First-principles data

When CuInSSe (space group Pmm2, #25) is calculated with PBEsol, the ΔHf is -0.5 eV per atom. We ran PBE on a two-dimensional (2D) nanosheet of bismuth telluride (biaxial in-plane strain ε = +2.25%) and found that its E_strain is 6.119 meV/atom and its average in-plane stress σ2D (+ tensile, − compressive) is 1.373 N/m. When VHfZrNbO₈ (space group I-4, #82) (pressurized to 4.5 GPa) is calculated with r2SCAN+D3(BJ), the atomic volume is 10 A^3/atom. We ran optB88-vdW on Si₂SeCTe₅ (space group P3m1, #156) and found that its atomic volume is 26 A^3/atom. We ran PBE on AlVC₂ (space group P3m1, #156) ((0001) plane strained biaxially by -1%) and found that its DOS within ~0.2 eV of EF is 0.203 states/eV per atom, its E_strain is 3.113 meV/atom and its mean in-plane stress (negative in compression) is -4.424 GPa. We ran r2SCAN+D3(BJ) on SnGeSe4 (space group P-3m1) (-2.4% uniaxial strain along [0001]) and found that its E_strain is 1.562 meV/atom and its longitudinal stress in uniaxial tension (+) or compression (−) is -0.779 GPa. When Zr₃Mn₃Sn₂ (space group P-6m2, #187) is calculated with PBEsol, the total magnetic moment per atom is 1.2 Bohr magnetons per atom. When KSrCO3F (space group P-6m2) (+4.5% uniaxial strain along [0001]) is calculated with CHGNet 0.3.0 (machine-learned potential), the E_strain is 6.901 meV/atom and the longitudinal stress in uniaxial tension (+) or compression (−) is 2.737 GPa. When a two-dimensional (2D) nanosheet of titanium ditelluride (biaxial in-plane strain ε = +1.2%) is calculated with LDA, the DOS within ~0.2 eV of EF is 0.486 states/eV per atom, the E_strain is 1.358 meV/atom and the average in-plane stress σ2D (+ tensile, − compressive) is 0.743 N/m. In the lab, unstrained Cu2HgI4 (I-42m) shows a volume of 32.45 Å³/atom (diffraction). When tetragonal copper(I) tetraiodomercurate(II) (+1.2% [110] uniaxial strain) is calculated with PBE, the atomic volume is 35 A^3/atom. We ran PET-OMat-S (machine-learned potential) on BaGa₂ZrO₆ (space group P4/mmm, #123) and found that its atomic volume is 12 A^3/atom. In experiments on Si (diamond, Fd-3m), the highest zone-centre phonon is 520.2 cm⁻¹ (single crystal, 298 K, Raman scattering). We ran spline MEAM (force field) on open-framework silicon (Si24) (space group Cmcm, #63) (remark: without LO-TO splitting) and found that its highest Γ-point phonon frequency is 587 cm^-1. When ordered Sc₀.₅In₀.₅N (space group Cm, #8) (-1.2% [100] uniaxial strain) is calculated with PBEsol (remark: doubtful), the hole conductivity effective mass (directional harmonic mean) is 0.847 m0. When boron arsenide (space group Fm-3m, #225) is calculated with LDA, the DOS within ~0.2 eV of EF is 0.397 states/eV per atom and the mean magnitude of the group velocity on the Fermi surface is 12.21 10⁵ m/s. As measured, CoPt (tetragonal, P4/mmm) at ambient pressure has a saturation moment per atom of 1.18 μB (low temperature). When Bh CoPt (pressurized to 8 GPa) is calculated with PBEsol, the total magnetic moment per atom is 1.1 Bohr magnetons per atom. When KVOTe (space group Pmm2, #25) is calculated with LDA, the DOS within ~0.2 eV of EF is 0.360 states/eV per atom, the mean magnitude of the group velocity on the Fermi surface is 3.538 10⁵ m/s, the DOS spin polarization near EF is 58.22 % and the maximum site-projected spin moment is 1.928 μ_B. We ran LDA on NbBiI (space group P3m1) and found that its atomic volume is 27 A^3/atom. Experiment gives Rh (Fm-3m) a volume of 13.75 Å³/atom (diffraction). When hcp rhodium is calculated with GFN1-xTB (tight binding), the atomic volume is 14 A^3/atom. We ran PBEsol on scandium aluminate (space group R32, #155) ((11-20) plane strained biaxially by +0.75%) and found that its E_strain is 1.173 meV/atom and its mean in-plane stress (negative in compression) is 2.618 GPa. We ran MACE-MPA-0 (machine-learned potential) on Pt₇NiGe₃Si₅ (space group Pm, #6) and found that its compression modulus is 170 GPa. When PbAlGeH (space group P3m1) is calculated with r2SCAN, the DOS within ~0.2 eV of EF is 0.090 states/eV per atom. When Hf₃PtSi₄ (space group Pm, #6) is calculated with PBEsol, the DOS within ~0.2 eV of EF is 0.347 states/eV per atom. We ran PBE on La₄S₅O (space group Cm, #8) ((001) plane strained biaxially by -1.2%) and found that its computed smallest valence-to-conduction band gap at the same k-point is 2.378 eV. We ran PBE on TiNbRu2 (space group P4/mmm) and found that its θD from the mean sound velocity is 403.0 K.